Computed values

Crystal; Symmetry; System; lab value; Method; Remark; Result
α-Ti₃C₂Si; -; (101̄0)-plane biaxial strain: +1%; unstrained Ti3C2Si (P63/mmc): volume 11.96 Å³/atom (diffraction); HSEsol; -; cell volume per atom 11.8 Å³/atom
Cs₂FeBrF₆; I4/mmm; +2.4% uniaxial deformation along [110]; -; LDA; -; magnetization M 0.50 μB per atom
Ti₄FeRh; P4/mmm; -1% uniaxial deformation along [110]; -; MS-PBEl; -; "N(E) within ~0.2 eV of EF 0.777 states/eV per atom; E_strain 1.439 meV/atom; σ_uniaxial (tensile > 0) -1.837 GPa"
Mg₆Si₂NF; Fm3̄m; -; -; r²SCAN; -; formation energy from the elements -0.72 eV atom⁻¹
Sn2BiSbS5; Cmc21; on the lattice of Sn2BiSbSe5; -; r²SCAN; -; computed energy gap 0.49 eV
CoPd₃Ge₂Si₂; P4mm; constrained to the PtPd₃Ge₂Si₂ lattice; -; PBEsol; doubtful: the average over energy may be far from the value at the Fermi level itself, and can even change the other way; N(E) within ~0.2 eV of EF 0.300 states/eV per atom
Ga6AsSb5; Pmm2; -; -; PET-OMat-S (machine-learned potential); -; bulk modulus K 46 GPa
carbon dioxide; Cmce; under 1 GPa; -; LDA; -; effective mass of electrons 1.25 m_e
Zn₂LaBiO₆; R3̄; -; -; MACE-MPA-0+D3(BJ) (machine-learned potential); -; formation energy from the elements -1.93 eV atom⁻¹
Y₃Pt₂Ag₃; P6̄2m; -; -; TPSS; doubtful: it includes the strain energy of another functional's geometry; formation energy from the elements -0.70 eV atom⁻¹
FeRuGa; P1; -; -; HSE06; doubtful: it includes the strain energy of another functional's geometry; formation energy from the elements -0.10 eV atom⁻¹
Sr₄Zr₃O₁₀; I4/mmm; -; -; DD-r2SCANH; -; computed direct band gap 6.004 eV
epsilon-Au₃In; -; -; -; TPSS; -; N(E) within ~0.2 eV of EF 0.307 states/eV per atom
NpRh₂Ge₂; I4/mmm; +3% uniaxial deformation along [001]; -; LDA; -; cell volume per atom 16.8 Å³/atom
K₂CdCl₂Br₂; I4/mmm; -; -; PET-OMat-S (machine-learned potential); without LO-TO splitting; highest phonon wavenumber at q = 0 (without LO–TO splitting) 226 1/cm
delafossite ScCuO₂; R3̄m; (0001)-plane biaxial strain: +4.5%; unstrained ScCuO2 (R-3m): volume 12.75 Å³/atom (diffraction); r²SCAN; -; cell volume per atom 13.7 Å³/atom
CdGa2Te4; P-42m; on the lattice of MgGa2Te4; -; HSE06; -; "computed direct band gap 1.398 eV; median optical excitation energy 4.697 eV"
LaCrH₆; R3̄m; -; -; r²SCAN; not the ground state; effective mass of electrons 0.47 m_e
Pb₄MnSe₂Te₃; I4mm; (001) biaxial strain, ε∥ = +2.4%, ε⊥ = 0; -; r2SCAN+rVV10; not the ground state; computed energy gap 0.62 eV
LiAg2PCl6; R3; -; -; PBEsol; doubtful; effective mass of electrons 1.65 m_e
KLaSSe; R3m; -; -; PBEsol+U+SOC; -; effective mass of electrons 0.64 m_e
Ta₃W₃Mo₂; Immm; -; -; PBEsol; -; formation energy from the elements -0.12 eV atom⁻¹
ordered GaTe₀.₅S₀.₅; P3̄m1; -; -; LDA; doubtful: it includes the strain energy of another functional's geometry; formation energy from the elements -0.48 eV atom⁻¹
neon; P6₃/mmc; under 1.5 GPa; Ne (solid, Fm-3m) at ambient pressure: exciton binding energy 4.12 eV (n=1 bulk exciton, J=1/2, gap minus n=1 energy); HSE06+BSE; -; "binding energy of the lowest zero-momentum exciton 3.708 eV; photon energy of the first optically allowed exciton resonance 11.37 eV; refractive index at 589 nm including excitonic effects 1.185"